TiSiO4 (Cmmm), +1.6% biaxial strain in the (001) plane / HSE06 hybrid DFT / calculated smallest direct gap: 2.658 eV
In4P3Sb (Amm2), -1.2% uniaxial strain along [010] / DFT-LDA / volume: 26.9 Å³/atom
alpha-Na2MgPb / TPSS / volume: 29.3 Å³/atom [expt.: volume 28.75 Å³/atom (293 K, diffraction)]
Co3Au5 (P4mm) / PET-OMat-S (machine-learned potential) / lowest optical phonon at the zone centre (negative if imaginary): 27.88 cm⁻¹
NbMoTe4 (P-6m2, #187) / DFT (PBE) / density of states within about 0.2 eV of the Fermi level: 0.568 states/eV per atom
SbTaS2Se2 (P-6m2, #187), -0.5% uniaxial strain along [11-20] / PBE+D3(BJ) / density of states within about 0.2 eV of the Fermi level: 0.594 states/eV per atom / energy relative to the unstrained cell: 0.214 meV/atom / uniaxial stress, positive in tension: -0.620 GPa
Sr2TiNbO6 (P4/mmm, #123), +1.6% biaxial strain in the (100) plane / r2SCAN meta-GGA / density of states within about 0.2 eV of the Fermi level: 0.225 states/eV per atom / energy relative to the unstrained cell: 6.521 meV/atom / mean in-plane stress, positive in tension: 5.346 GPa
Cd2InSbO2 (I4/mmm, #139) / DFT (PBEsol) / lattice constant a: 4.340 Å / lattice constant c: 11.74 Å / density: 7.411 g/cm³ / mean distance to the nearest neighbour: 2.380 Å / shortest distance from Cd to its first shell of neighbours: 2.287 Å / longest distance from Cd to its first shell of neighbours: 2.287 Å
WTeO6 (P21/c, #14) / DFT (PBE) / energy relative to the P4mm structure: -66.30 meV/atom
Sr4ScNbSe8 (C2/m, #12) / DFT (PBE) / volume: 29.4 Å³/atom
thenardite (Na2SO4) (Fddd) / DFT-LDA (remark: doubtful: it includes the strain energy of another functional's geometry) / formation energy: -2.12 eV/atom [expt.: formation enthalpy -1387.1 kJ/mol (orthorhombic, 298 K)]
SnSi5Ge6 (Pmm2, #25), -1.5% uniaxial strain along [010] / DFT (PBEsol) / volume: 22.3 Å³/atom
BaSnHf2O6 (P4/mmm) / revPBE (remark: doubtful: it includes the strain energy of another functional's geometry) / formation energy: -2.81 eV/atom
CuGaTe2 (P4/mmm) / DFT (PBEsol) / density: 7.367 g/cm³ / mean distance to the nearest neighbour: 2.769 Å / lattice constant a: 3.976 Å / lattice constant c: 5.538 Å / shortest distance from Cu to another atom: 2.769 Å [expt.: CuGaTe2 (chalcopyrite, I-42d): density 5.99 g/cm³]
Ca2PbTiO6 (I4/m) / DFT (PBEsol) / volume: 12.5 Å³/atom
TaVSe5 (Pm, #6) / DFT (PBE) / density: 5.518 g/cm³ / mean distance to the nearest neighbour: 2.464 Å / lattice constant a: 4.959 Å / lattice constant b: 4.711 Å / lattice constant c: 8.174 Å / β of the conventional cell: 98.95 °
In2Ga2SbAs3 (R3m) / PET-OMat-S (machine-learned potential) / shear modulus (Hill average): 23.79 GPa / Young's modulus (Hill average): 61.01 GPa / elastic constant C11: 79.72 GPa / elastic constant C12: 29.20 GPa / elastic constant C13: 26.66 GPa / elastic constant C33: 96.49 GPa
wurtzite indium(III) phosphide / HSE06 hybrid DFT / calculated smallest direct gap: 1.091 eV [expt.: InP (P63mc): band gap 1.42 eV (nanostructure, 300 K, photoluminescence)]
Ta4OsFe2Ir (R-3m, #166) / PW91 / density of states within about 0.2 eV of the Fermi level: 0.811 states/eV per atom / spin polarisation near the Fermi level: 25.50 % / largest spin moment on one atom: 1.840 μB
Ti2NbN3 (C2/m, #12), -3% biaxial strain in the (001) plane / MACE-MPA-0 (machine-learned potential) / energy relative to the unstrained cell: 22.39 meV/atom / mean in-plane stress, positive in tension: -12.57 GPa
platinum silicide (F-43m, #216), at 12 GPa / DFT-LDA / density of states within about 0.2 eV of the Fermi level: 0.377 states/eV per atom / mean Fermi velocity: 9.914 10⁵ m/s / enthalpy relative to the Pnma structure: 731.8 meV/atom
In2GaSb3 (P3m1, #156), -3% uniaxial strain along [0001] / r2SCAN meta-GGA / density of states within about 0.2 eV of the Fermi level: 0.023 states/eV per atom
Ti3V2N5 (R-3m), +3% uniaxial strain along [0001] / DFT (PBEsol) (remark: doubtful) / energy relative to the unstrained cell: 10.15 meV/atom
GaAlAsBi (R3m, #160), -0.5% biaxial strain in the (11-20) plane / DFT-LDA / density of states within about 0.2 eV of the Fermi level: 0.060 states/eV per atom / energy relative to the unstrained cell: 0.423 meV/atom / mean in-plane stress, positive in tension: -0.561 GPa